First-principles data

Crystal & Symmetry & System & Theory & Remark & Cell volume per atom [A^3/atom] & measured \\
\hline
Pb$_2$ZrTiO$_6$ & Cm, #8 & -3% biaxial strain in the (010) plane & HISS & - & 13.0 & - \\
hexagonal MoP & - & - & MS1 & - & 14.3 & volume 14.35 Å³/atom (diffraction) \\
BaMg3Te4 & Pm-3m & - & WC & - & 31.6 & - \\
Al$_2$B$_5$N$_6$P & R3m, #160 & +3% biaxial strain in the (0001) plane & DFT (r2SCAN) & - & 8.4 & - \\
Ti2TaMo3 & Cmmm & - & DFT (LDA) & - & 15.3 & - \\
Rb2CsKAg4Te4 & C2/m & - & hybrid DFT (HSE06) & - & 35.5 & - \\
Ni$_5$GeGa & P4/mmm, #123 & - & TM & - & 11.9 & - \\
Ti$_2$GeO & R3m, #160 & - & DFT-PBEsol & - & 12.5 & - \\
Ba$_2$Bi$_3$ & C2/m, #12 & - & optB88-vdW & - & 41.1 & Ba2Bi3 (Immm): volume 38.43 Å³/atom (293 K, diffraction) \\
InSn & Fddd, #70 & - & DFT (r2SCAN) & - & 26.9 & - \\
MgCdSSe & P3m1, #156 & at 3 GPa & WC & - & 24.2 & - \\
SnPtS$_2$Te$_2$ & P2/m, #10 & - & rVV10 & doubtful: it relaxed to a cell whose proportions differ from the given one's by over 8% & 26.0 & - \\
BaCa & Cmmm, #65 & - & WC & - & 45.9 & - \\
YNi$_3$Ag$_2$ & P6/mmm, #191 & - & hybrid DFT (HSE06) & - & 16.0 & - \\
CsMgCuSe$_2$ & Cmme, #67 & - & PET-OMat-S (machine-learned potential) & - & 29.7 & - \\
MgCdGe2As4 & I-4 & at 2 GPa & DFT (r2SCAN) & - & 24.2 & - \\
MgTiFe4 & F-43m & - & PET-OMat-S (machine-learned potential) & - & 12.9 & - \\
Au$_8$SF$_6$ & R$\bar{3}$, #148 & - & hybrid DFT (HSE06) & - & 17.2 & - \\
LiAl$_2$NbO$_6$ & R3, #146 & - & MACE-MPA-0 (machine-learned potential) & - & 9.9 & - \\
CaLaYZn & I4/mmm, #139 & - & DFT (r2SCAN) & - & 32.1 & - \\
HgMg4STe4 & R3m & - & PET-MAD-S 1.6 (machine-learned potential) & - & 31.7 & - \\
MgZnIn & F$\bar{4}$3m, #216 & - & DFT (LDA) & - & 20.4 & - \\
Pb$_4$SnTe$_5$ & R$\bar{3}$m, #166 & -3% biaxial strain in the (0001) plane & rev-vdW-DF2 & - & 34.3 & - \\
Hg4Zn2S3Se3 & P3m1 & -1.5% biaxial strain in the (0001) plane & Stillinger-Weber (force field) & - & 24.3 & - \\